Calculated properties

crystal  symmetry  case  theory  remark  result  measured
AlN  F-43m  -1% uniaxial strain along [001]  RPBE  -  cell volume per atom 11 Å^3/atom  unstrained AlN (P63mc): volume = 10.43 Å³/atom (diffraction)
cuprite (Cu2O)  -  -  DFT (PBEsol)  -  cell volume per atom 13 Å^3/atom  volume = 12.96 Å³/atom (diffraction)
trigonal TaWCrC (tantalum tungsten chromium carbide)  P-3m1  P-3m1 chemical order, 17% hetero-pairs  WC  -  near-Fermi-level density of states (DOS, window half-width ≈ 0.4 eV) 0.780 states/eV per atom  -
trigonal Sc2AlN3 (scandium aluminum nitride)  P-3m1  +2.4% axial strain in the [0001] direction  hybrid DFT (HSE06)  -  calculated minimum vertical band gap 2.966 eV  -
trigonal As4SeS  P-3m1  -  DFT (LDA)  doubtful: it includes the strain energy of another functional's geometry  enthalpy of formation 0.0 eV per atom  -
monoclinic PdN6H12O4  C2/m  constrained to the NiN6H12O4 lattice  DFT (LDA)  doubtful: the cells may be in different spin or electronic states, so their differences needn't come from the stated change  near-Fermi-level density of states (DOS, window half-width ≈ 0.4 eV) 0.243 states/eV per atom  -
orthorhombic Mo2P3F3  Cmmm  at a pressure of 3 GPa  DFT (r2SCAN)  -  lattice parameter a 8.541 Å; b 9.288 Å; c 3.970 Å; density ρ 3.604 g/cm³; average nearest-neighbor distance 2.113 Å; smallest first-neighbour distance of molybdenum 1.997 Å  -
rock-salt SiC  Fm-3m  -  PBEsol+D3(BJ)  -  cell volume per atom 8 Å^3/atom  SiC (R3m): volume = 10.35 Å³/atom (diffraction)
MgCdHgSe3  P3m1  -1.6% biaxial strain in the (11-20) plane  DFT (PBEsol)  -  cell volume per atom 27 Å^3/atom  -
Al4Sb3P  P-43m  +2% uniaxial strain along [111]  PBE+D3  -  calculated energy gap 0.7 eV  -
ZrSSe  -  ultrathin sheet  GFN1-xTB (tight binding)  -  mean in-plane stiffness (2D Young's modulus) 45.14 N/m  -
α-quartz SiO2  P3221  +2.4% biaxial strain in the (0001) plane  DFT (LDA)  -  calculated minimum vertical band gap 5.641 eV  unstrained SiO2 (P42/mnm): optical gap = 8.75 eV (single crystal, 290 K, optical absorption threshold)